## KBa<sub>2</sub>Nb<sub>3</sub>O<sub>9</sub> (P-3m1)
MACE-MPA-0 (machine-learned potential) results
cell volume per atom: 14.0 A^3/atom

## ScAlO3 (R-3)
DFT (LDA) results
cell volume per atom: 9.7 A^3/atom
experiment: ScAlO3 (Pnma): volume = 9.30 Å³/atom (293 K, diffraction)

## MgZn2O3 (C2/m)
DFT-PBEsol results
cell volume per atom: 9.6 A^3/atom

## Hf<sub>3</sub>ZrN<sub>4</sub> (P2/m)
PET-OMAD-S (machine-learned potential) results
cell volume per atom: 11.5 A^3/atom

## alpha-potassium hydrogen difluoride, -1.5% [100] uniaxial strain
DFT-PBE results
cell volume per atom: 14.2 A^3/atom
experiment: unstrained KHF2 (I4/mcm): volume = 13.68 Å³/atom (diffraction)

## lead metastannate (Amm2), +2.25% equibiaxial strain in (010)
PET-MAD-S 1.6 (machine-learned potential) results
cell volume per atom: 14.3 A^3/atom
experiment: unstrained PbSnO3 (Fd-3m): volume = 15.39 Å³/atom (diffraction)

## TaW<sub>2</sub>N<sub>3</sub> (I4/mmm)
PET-OMat-S (machine-learned potential) results
cell volume per atom: 10.9 A^3/atom

## WP (P-6m2)
DFT-PBE results
cell volume per atom: 14.7 A^3/atom
experiment: WP (Pnma): volume = 14.39 Å³/atom (diffraction)

## Ti<sub>3</sub>PdSi<sub>4</sub> (Pm), -2% equibiaxial strain in (001)
DFT-PBEsol results
cell volume per atom: 14.4 A^3/atom

## marcasite-type RuP2 (Pnnm)
DFT-PBEsol results
cell volume per atom: 14.3 A^3/atom
experiment: volume = 14.42 Å³/atom (diffraction)

## cubic STO (Pm-3m), -0.8% equibiaxial strain in (001)
rigid-ion Morse (force field) results
cell volume per atom: 12.0 A^3/atom
experiment: unstrained SrTiO3 (Pm-3m): volume = 11.91 Å³/atom (diffraction)

## CuBeP (P4/nmm)
DFT-PBE results
cell volume per atom: 12.2 A^3/atom